SevenNet-l3i5 (machine-learned potential) gives TaW6 (space group Fmmm) (+1% biaxial strain in the (010) plane) a V/N of 17 Å3/atom. In the lab, LaS (Fm-3m) shows a volume of 24.24 Å³/atom (diffraction). r2SCAN predicts that B1 LaS has a V/N of 26 Å3/atom. As measured, Ge2N2O (Cmc21) has a volume of 13.68 Å³/atom (diffraction). SevenNet-0+D3(BJ) (machine-learned potential) gives Ge2N2O (space group Cmc21, #36) a V/N of 14 Å3/atom. LDA gives ReWS4 (space group P-6m2, #187) a V/N of 17 Å3/atom. As measured, NiS (R3m) has a volume of 14.02 Å³/atom (diffraction). PBEsol gives millerite (NiS) a V/N of 13 Å3/atom. MS2 gives NbSF2 (space group P4/mmm, #123) (under biaxial strain of -1.5% in the (001) plane) a V/N of 19 Å3/atom. r2SCAN predicts that Sr2CuCl4I2 (space group I4/mmm) (remark: doubtful) has a V/N of 33 Å3/atom. r2SCAN predicts that Ru4Cu3Al3 (space group C2/m) (+3% biaxial strain in the (001) plane) has a V/N of 13 Å3/atom. PET-MAD-S 1.6 (machine-learned potential) predicts that PbGe2C (space group R3m, #160) (under biaxial strain of +0.8% in the (11-20) plane) has a V/N of 21 Å3/atom. PBE gives NbVN2 (space group P3m1, #156) a V/N of 12 Å3/atom. PET-MAD-S 1.6 (machine-learned potential) predicts that Li4GeCS6 (space group Cm, #8) has a V/N of 20 Å3/atom. PBE gives GaInScN3 (space group P3m1, #156) (under biaxial strain of -2.4% in the (10-10) plane) a V/N of 11 Å3/atom. PET-MAD-S 1.6 (machine-learned potential) predicts that Ga2MgSiO6 (space group P-6m2, #187) (P = 3 GPa) has a V/N of 10 Å3/atom. PBEsol gives NbIr2RuO8 (space group Cmm2, #35) a V/N of 11 Å3/atom. PBEsol gives Co9NbTaTi (space group P4mm, #99) (under biaxial strain of +1.6% in the (001) plane) a V/N of 12 Å3/atom. Experimentally, TaYO4 (P2/c) has a volume of 12.21 Å³/atom (diffraction). PBEsol gives TaYO4 (space group P21, #4) a V/N of 12 Å3/atom.